| Formula | Symmetry | Case | Theory | Remark | Result | experiment |
|---|---|---|---|---|---|---|
| CIN | Pmmn | at p = 1.5 GPa | optB88-vdW | without LO-TO splitting | highest-frequency Γ mode without LO–TO splitting 2185 cm-1 | CIN (R3m) at ambient pressure: highest zone-centre phonon = 2172 cm⁻¹ (78 K, Raman) |
| CaLa3Pt2Si2 | P1 | - | DFT (PBEsol) | - | volume 24.5 Å³ per atom | - |
| SnSSe | Ima2 | Ima2 ordering, 57% unlike pairs | AFQMC | - | energy of cohesion 3.365 eV atom⁻¹ | - |
| Ti2Fe3Al | P4/mmm | +2% uniaxial strain along [001] | DFT (PBEsol) | - | calculated electronic band gap 0.00 eV | - |
| YbFe2O4 | R-3m | - | r2SCAN meta-GGA | doubtful | volume 12.2 Å³ per atom | volume = 12.33 Å³/atom (diffraction) |
| BaCr2O5 | Pmmn | +4.5% [001] uniaxial strain | HISS | doubtful: the result may have an error that comes from the set-up or the analysis | largest local magnetic moment (spin contribution) 1.663 μB | - |
| Sn5S6Te4 | P3m1 | +0.8% biaxial strain in the (0001) plane | rev-vdW-DF2 | - | N(E) within ~0.4 eV of E_F 0.398 states/eV per atom; direction-averaged in-plane stress σ_ip (positive for tension) 0.678 GPa | - |
| MnMoAs2 | Pmn2_1 | magnetic configuration: parallel | N12 | - | net magnetization 0.66 μB/atom | - |
| Pb3Cd2S3Te2 | R3m | +1.5% uniaxial strain along [1-100] | r2SCAN meta-GGA | - | m_e* 0.23 m0 | - |
| arsenic monosulfide (AsS) | P6_3/mmc | at p = 4.5 GPa | r²SCAN+D3(BJ) | - | volume 17.4 Å³ per atom | AsS (P21/c) at ambient pressure: volume = 24.90 Å³/atom (296 K, diffraction) |
| KInC2O6 | R-3 | - | HSE06 hybrid DFT | doubtful | m_e* 0.89 m0 | - |
| Na2MnSnSe4 | I-4 | +1.2% uniaxial strain along [001] | r2SCAN meta-GGA | - | largest local magnetic moment (spin contribution) 4.299 μB | - |
| Fe5CoGa2 | Pbam | - | DFT (PBEsol) | - | 589 nm reflectivity 68.00 %; refractive index at 589 nm 2.513; extinction coefficient at 589 nm 4.367; refractive index at 193 nm 1.522; extinction coefficient at 193 nm 2.015 | - |
| rock-salt GaN | Fm-3m | -0.75% biaxial strain in the (110) plane | DD-RSH-CAM | - | calculated minimum direct energy gap 4.410 eV | unstrained GaN (P63mc): band gap = 3.5 eV (bulk) |
| Sc6Zn6SnPb2 | C2/m | at 3 GPa | DFT-LDA | - | N(E) within ~0.4 eV of E_F 0.739 states/eV per atom | - |
| CaH2Se2 | P-3m1 | - | HISS | - | calculated minimum direct energy gap 4.614 eV | - |